DFT results

| formula | symmetry | system | method | remark | volume [Å³ per atom] | experiment |
|---|---|---|---|---|---|---|
| Hf3C2N | P-3m1 | - | OFR2 | - | 12 | - |
| CsK<sub>3</sub>Au<sub>2</sub>Bi<sub>2</sub> | Pm | - | SevenNet-l3i5 (machine-learned potential) | doubtful: it relaxed to a cell whose proportions differ from the given one's by over 8% | 39 | - |
| MoCoPt2 | Cmcm | - | DFT-HSE06 | doubtful | 14 | - |
| cubic InN | - | biaxially strained by +1.6% in the (001) plane | DFT-r2SCAN | - | 16 | unstrained InN (P63mc): volume = 15.39 Å³/atom (diffraction) |
| Ba<sub>2</sub>BiSbO<sub>6</sub> | R-3 | - | DFT-HSE06 | - | 16 | volume = 15.66 Å³/atom (diffraction) |
| Sc<sub>6</sub>Cu<sub>4</sub>AlIn | I4/mmm | - | PET-OMAD-S (machine-learned potential) | - | 18 | - |
| Y<sub>2</sub>AlN<sub>3</sub> | Immm | - | AM05 | - | 13 | - |
| BaCuGa<sub>3</sub> | I4mm | - | r2SCAN+SOC | - | 21 | - |
| ordered GaAs<sub>0.5</sub>Sb<sub>0.5</sub> | P3m1 | under 2 GPa | PET-OMAD-S (machine-learned potential) | - | 25 | - |
| Rb2V2BrCl5 | Amm2 | - | DFT-PBEsol | not the ground state; doubtful: the cells may be in different spin or electronic states, so their differences needn't come from the stated change | 25 | - |
| MgAgGaSe<sub>2</sub>S | P1 | - | r2SCAN+D3(BJ) | - | 24 | - |
| Ti6ZnAs2 | P-62m | - | DFT (LDA) | - | 15 | - |
| FeIr2 | P-3m1 | - | DFT-r2SCAN | - | 14 | - |
| HfSb2 | P4/nmm | - | DFT-PBEsol | - | 24 | HfSb2 (Pnnm): volume = 24.00 Å³/atom (diffraction) |
| Ge3Si2C | P3m1 | -1% biaxial strain in the (10-10) plane | GFN1-xTB (tight binding) | - | 20 | - |
| MgZn3Te4 | R3m | - | r2SCAN+rVV10 | - | 29 | - |